DFT results

compound & symmetry & case & method & remark & ε(0) & experiment \\
\hline
BeCdSe$_{2}$ & P$\bar{4}$m2 & at the lattice parameters of BeZnSe$_{2}$ & DFT-r2SCAN & - & 8.6 & - \\
Li2MgGeTe4 & I-4 & -1% biaxial strain in the (001) plane & DFT-r2SCAN & - & 8.2 & - \\
BaN$_2$Ti & P4/nmm, #129 & - & GAM & doubtful & 47.3 & - \\
SrCuTeF & P4/nmm & +2.4% uniaxial strain along [100], other dimensions held & DFT-PBEsol & doubtful & 14.6 & - \\
Ta$_{4}$Rh$_{4}$Ga$_{2}$BiSb & I$\bar{4}$ & - & DFT-PBEsol & doubtful & 29.0 & - \\
BaSr2CaTe4 & P2/m & +0.5% biaxial strain in the (100) plane & DFT-r2SCAN & - & 12.0 & - \\
Al4P3As & P-4m2 & - & DFT-PBEsol & - & 10.8 & - \\
YTlTe$_{2}$ & R$\bar{3}$m & - & DFT-PBEsol & doubtful & 21.9 & - \\
LiLa2AuO2Se2 & P-4m2 & - & DFT-PBEsol & doubtful & 21.8 & - \\
LuF3 & P-3m1 & - & DFT-PBEsol & - & 11.2 & LuF3 (Pnma): static permittivity 9.629 (along b, 295 K, polarized infrared reflectance) \\
InAl$_{4}$P$_{5}$ & Imm2 & shear strain of +6.75% between the [100] and [001] directions & DFT-PBEsol & doubtful & 11.3 & - \\
SrZn$_{2}$F$_{6}$ & C2/m & ε$_{biax}$ = +2.4% in the (001) plane, all other strains zero & DFT-r2SCAN & - & 7.9 & - \\